formula, space group, system, expt., method, remark, mean atomic volume [Å³/atom]
Al2SeS, #187, under biaxial strain of -1.2% in the (0001) plane, -, DFT-LDA, -, 21.9
Hf2ScLaO7, #71, "ordered, space group C2, 67% unlike pairs", -, SevenNet-0 (machine-learned potential), "doubtful: the cells may differ in a second way, such as a distortion that only some of them made, so their differences needn't come from the stated change", 12.9
alpha-SnO, #129, under biaxial strain of -2.25% in the (001) plane, "unstrained SnO (P4/nmm): volume 18.13 Å³/atom (296 K, diffraction)", PBE+D3(BJ), -, 17.0
Ge15Si, #156, under biaxial strain of -2.4% in the (0001) plane, -, Tersoff (force field), -, 21.6
AlSc2Y3N6, #8, under biaxial strain of +0.8% in the (100) plane, -, r2SCAN meta-GGA, -, 12.8
ThPt3, Pm-3m, -, -, r2SCAN+SOC, -, 18.7
Cs4SeS4, #215, -, -, PET-MAD-S 1.6 (machine-learned potential), -, 37.8
Ta2TiSi6, #21, -2% uniaxial deformation along [010], -, DFT-LDA, -, 13.7
InBNP, P3m1, -, -, GGA-PBEsol, -, 13.7
rutile TiO2, -, -, volume 10.40 Å³/atom (diffraction), MACE-MPA-0 (machine-learned potential), -, 10.7
SnLi8O6, #148, -, volume 8.77 Å³/atom (diffraction), rigid-ion Morse (force field), -, 8.9
Pb2TeS, #166, under biaxial strain of -1.5% in the (0001) plane, -, PET-OMat-S (machine-learned potential), -, 30.6
NiPtS2, #47, -, -, GGA-PBEsol, -, 16.7
Co2Si, #194, at a pressure of 6 GPa, Co2Si (Pnma) at ambient pressure: volume 10.89 Å³/atom (diffraction), GGA-PBEsol, -, 10.1
chalcopyrite CdSiAs2, -, -, -, GGA-PBEsol, -, 23.7
Sn5Ge4Si, #160, -, -, GGA-PBE, -, 29.8
Pt3TiSSe7, #156, -, -, PBE+D3(BJ), -, 20.1
PdPtSi2, #11, -, -, GGA-PBE, -, 15.2
cubic TiS2, #227, -, TiS2 (C2/m): volume 39.12 Å³/atom (diffraction), GFN1-xTB (tight binding), -, 18.8
ReWTa2S8, #25, under biaxial strain of +2% in the (010) plane, -, PBE+D3(BJ), -, 18.5
Ga6PdCe, #123, under biaxial strain of -2% in the (100) plane, -, SevenNet-0 (machine-learned potential), -, 18.9
YSc3Al2N6, P3m1, P3m1 order with 17% unlike pairs, -, PET-OMAD-S (machine-learned potential), -, 10.7
ZnNi4O5, #71, under biaxial strain of +1% in the (001) plane, -, SevenNet-0 (machine-learned potential), -, 9.7
body-centered cubic Co, -, -, Co (Fm-3m): volume 11.13 Å³/atom (diffraction), r2SCAN meta-GGA, -, 11.0